First-principles data

Experiment gives CdTe (F-43m) a volume of 34.01 Å³/atom (diffraction).
Q: What does GGA-PBEsol give for wurtzite cadmium telluride in P6₃mc, no. 186?
A: The volume is 34.2 Å³/atom.

Q: What does GGA-PBE give for rhombohedral EuCO₃ (europium(II) carbonate) in R3m, no. 160 (fixed BaCO₃ cell) (remark: without LO-TO splitting)?
A: The highest zone-center phonon frequency is 1341 cm-1.

When PdS (tetragonal, P42/m) is measured, the density is 6.6 g/cm³ (298.15 K).
Task: estimate the GGA-PBE result for tetragonal PdS (palladium(II) sulfide) in P4₂/mmc, no. 131.
Answer: density 5.970 g/cm³, mean distance to the nearest neighbour 2.344 Å, lattice constant a 3.540 Å, lattice constant c 6.148 Å and mean distance from the Pd site to its 4 nearest neighbours 2.344 Å

As measured, BaFeO3 (Pm-3m) has a bulk modulus of 120 GPa (powder X-ray diffraction in a diamond-anvil cell to 50 GPa).
Task: estimate the r²SCAN result for cubic BaFeO₃ in Pm3̄m, no. 221.
Answer: bulk modulus 160 GPa

Task: estimate the SevenNet-0 (machine-learned potential) result for cubic Sn₄C₃Ge in P4̄3m, no. 215.
Answer: shear modulus (Hill average) 34.65 GPa, Young's modulus (Hill average) 93.56 GPa, elastic constant C11 141.9 GPa, elastic constant C12 85.11 GPa and elastic constant C44 39.59 GPa

Experimentally, unstrained TiO2 (Pbca) has a volume of 10.72 Å³/atom (diffraction).
Task: estimate the GFN1-xTB (tight binding) result for brookite titania in Pbca, no. 61 ((010) biaxial strain, ε = +0.8%).
Answer: volume 9.7 Å³/atom

Q: What does PBE+U give for Mg3MnV8O16 in Cm?
A: The lattice constant a is 10.55 Å, the lattice constant b is 6.053 Å, the lattice constant c is 10.56 Å and the β of the conventional cell is 110.0 °.

Q: What does SevenNet-0 (machine-learned potential) give for rhombohedral LiBiO₃ (lithium bismuthate) in R3̄, no. 148?
A: The shear modulus (Hill average) is 15.24 GPa, the Young's modulus (Hill average) is 42.20 GPa, the elastic constant C11 is 142.4 GPa, the elastic constant C12 is 63.49 GPa, the elastic constant C13 is 19.89 GPa and the elastic constant C33 is 89.03 GPa.

Q: What does TPSS give for A15 V₃Co (remark: doubtful)?
A: The density of states within about 0.2 eV of the Fermi level is 0.735 states/eV per atom.

Task: estimate the GGA-PBE result for Pb2SnS3 in P-3m1 (at 2 GPa).
Answer: lattice constant a 4.162 Å, lattice constant c 10.20 Å, density 6.828 g/cm³, mean distance to the nearest neighbour 2.932 Å and mean distance from the S site to its 6 nearest neighbours 2.944 Å

Task: estimate the PET-OMat-S (machine-learned potential) result for rhombohedral FeCoNi₂ intermetallic in R3̄m, no. 166.
Answer: lowest optical phonon at the zone centre (negative if imaginary) 98.53 cm⁻¹

Task: estimate the CHGNet 0.3.0 (machine-learned potential) result for CuGaW2O8 in P2 (+0.75% biaxial strain in the (100) plane).
Answer: volume 11.4 Å³/atom

Q: What does DFT-LDA give for monoclinic ordered Sn₀.₂₅Si₀.₂₅Ge₀.₅ in P2, no. 3?
A: The volume is 19.3 Å³/atom.

Task: estimate the rVV10 result for trigonal AlB₂As₃ in P3m1, no. 156.
Answer: volume 17.9 Å³/atom

Task: estimate the GGA-PBE result for a free-standing 2D crystal of tin magnesium oxide (SnMgO₂) (εxx = +3%, other strain components zero, x ∥ shortest lattice vector) (remark: doubtful).
Answer: ionization energy 3.81 eV

Q: What does SevenNet-0 (machine-learned potential) give for 2H-AuAlO₂ in P6₃/mmc, no. 194?
A: The volume is 11.5 Å³/atom.

Task: estimate the PBE+D3(BJ) result for AsSbSe2Te in R3m (remark: doubtful).
Answer: lattice constant c 27.99 Å

When unstrained InGaO3 (β-Ga2O3 type, C2/m) is measured, the band gap is 3.3 eV (approximate).
Q: What does GGA-PBE give for monoclinic indium gallium oxide (InGaO₃) in C2/m, no. 12 (fixed InAlO₃ cell)?
A: The calculated smallest direct gap is 1.625 eV.

Task: estimate the GGA-PBE result for monoclinic indium gallium aluminum oxide (InGaAl₂O₆) in Cm, no. 8 (remark: doubtful: it includes the strain energy of another functional's geometry).
Answer: formation energy -2.18 eV/atom

Task: estimate the PET-MAD-S 1.6 (machine-learned potential) result for monoclinic ordered In₀.₇₅Ga₀.₂₅P in Cm, no. 8 ((100) biaxial strain, ε = +0.5%).
Answer: volume 24.5 Å³/atom

Q: What does GGA-PBEsol give for rhombohedral GaInPSb in R3m, no. 160 (uniaxial strain ε = +1.6% along [0001])?
A: The volume is 27.2 Å³/atom.

Q: What does r²SCAN give for orthorhombic Y₂Mg₃Ag₅ intermetallic in Amm2, no. 38?
A: The density of states within about 0.2 eV of the Fermi level is 0.619 states/eV per atom.

Task: estimate the SCAN result for tetragonal lead hafnium titanium oxide (Pb₂HfTiO₆) in P4mm, no. 99 ((001) biaxial strain, ε = -2%).
Answer: hole mass (harmonic mean over directions) 0.510 m_e, energy relative to the unstrained cell 6.593 meV/atom and mean in-plane stress, positive in tension -3.768 GPa

Task: estimate the GGA-PBE result for rhombohedral cesium indium niobium bromide (Cs₄InNbBr₁₂) in R3̄m, no. 166 ([112̄0] axis strained by +1.6%, remaining dimensions unchanged) (remark: doubtful).
Answer: mean electron effective mass 2.86 m_e